Calculated properties

Task: estimate the HSE06 result for PbHgF4 in I4/mcm.
Answer: calculated lowest direct bandgap 3.39 eV

Q: What does r²SCAN give for Hf3SbN in Cmcm?
A: The calculated VBM–CBM gap is 0.00 eV.

Task: estimate the r²SCAN result for ZnRhIO6 in P312.
Answer: volume 11.2 Å³/atom

Q: What does r²SCAN give for NaBiTi2O6 (bismuth sodium titanate) in Pmc21?
A: The calculated VBM–CBM gap is 2.71 eV.
Experiment gives Bi0.5Na0.5TiO3 (rhombohedral perovskite, R3c) a band gap of 3.3 eV.